Calculated properties

## rhombohedral double perovskite Ba2BiTaO6
r²SCAN, of the electrons alone, at long wavelengths results
index of refraction: 2.268
Δn: 0.021

## ScTiN2 (space group R-3m)
DFT (PBEsol) results
E_form: -2.01 eV atom⁻¹

## CsRb2OBr (space group P4/mmm)
r²SCAN+rVV10 results
theoretical density: 3.93 g/cm3
energy above the convex hull of competing phases: 45 meV atom⁻¹
E_coh per atom: 2.82 eV atom⁻¹

## YInSe2 (space group R-3m), gap: HSE06, wavelength: 589, thickness: 500
r²SCAN with independent particles and HSE06's gap results
polarization-dependent absorption edge shift: 0.07 eV
optical absorption coefficient α at 589 nm: 0.05 per μm
photovoltaic efficiency limit for an absorber thickness of 500 nm: 8.2 %
high-frequency dielectric constant ε∞ in the independent-particle approximation: 8.26

## α-GeSe
optB86b-vdW results
magnetic moment per atom: 0.00 Bohr magnetons per atom

## Hg4O (space group Pmma)
r²SCAN+rVV10 results
ratio of the second-largest to the largest principal plasma energy: 0.69

## Sr7H12Br2 (space group P-6)
evGW0 from r²SCAN results
lowest direct quasiparticle bandgap at the evGW₀ level: 6.47 eV

## Sr4Nb3O9 (space group Immm)
r²SCAN+rVV10 results
theoretical density: 5.56 g/cm3
energy above the convex hull of competing phases: 85 meV atom⁻¹
E_coh per atom: 6.31 eV atom⁻¹
DOS(EF): 0.28 per eV per atom

## NaCl-type ZrAs
r²SCAN+rVV10 results
magnetic moment per atom: 0.00 Bohr magnetons per atom

## Li7SrAg (space group P4/mmm)
DFT (r2SCAN) results
theoretical density: 1.94 g/cm3
energy above the convex hull of competing phases: 29 meV atom⁻¹
E_coh per atom: 1.78 eV atom⁻¹
DOS(EF): 0.48 per eV per atom

## Hg(OH)F (space group Pmn21)
optB86b-vdW results
energy above the convex hull of competing phases: 50 meV atom⁻¹

## Nd2CoAlO6 (space group R-3)
r²SCAN+U results
remark: 4f moments left out
magnetic moment per atom: 0.00 Bohr magnetons per atom

## ThRh2Ge2 (space group I4/mmm)
r²SCAN with the coupling to phonons results
electronic specific heat coefficient γ calculated with r2SCAN: 12.41 mJ/(mol K²)

## Rb2TiF6 (space group P6_3mc)
DFT (r2SCAN) results
volume: 16.7 Å³/atom

## cryolite (Na3AlF6)
r²SCAN+rVV10 results
static εr: 5.8
measured: static permittivity 6 (bulk value)

## ZnCrF8 (space group R-3)
r²SCAN+rVV10 results
theoretical density: 3.82 g/cm3
energy above the convex hull of competing phases: 167 meV atom⁻¹
E_coh per atom: 3.39 eV atom⁻¹

## NaPdH3 (space group Pm-3m)
DFT (PBEsol) results
electrical resistivity of a square nanowire 8 nm wide at 300 K: 6.6 micro-ohm cm

## ordered In0.5Al0.5O (space group I-42d)
DFT (r2SCAN) results
me*: 0.54 mₑ

## InGa8Sn (space group P2/m)
DFT (r2SCAN) results
magnetic moment per atom: 0.00 Bohr magnetons per atom

## Ca3Ru(CN)4 (space group R3m)
r²SCAN+rVV10 results
lowest optical phonon frequency: 74 1/cm
maximum phonon frequency ω_max at Γ (with NAC): 1916 1/cm
total width Δω of the hyperbolic spectral ranges: 377 1/cm
lowest polar transverse optical phonon frequency ωTO: 74 1/cm

## ZrMoP2 (space group Imm2)
DFT (r2SCAN) results
theoretical density: 6.31 g/cm3
energy above the convex hull of competing phases: 115 meV atom⁻¹
E_coh per atom: 5.54 eV atom⁻¹
DOS(EF): 0.17 per eV per atom

## LiScO2 (space group I41/amd), temperature: 300
Boltzmann equation in r²SCAN results
mean phonon Γ/ω at 300 K (r2SCAN BTE): 8.1 %

## PdAsS (space group P2_13)
DFT (r2SCAN) results
volume: 17.9 Å³/atom
measured: volume 17.56 Å³/atom (diffraction)

## LiMgSn (space group P6_3/mmc)
r²SCAN+rVV10, for the best-conducting or the mean polarisation results
lowest plasmon excitation energy (polarization-averaged or polarized along the best-conducting direction): 12.38 eV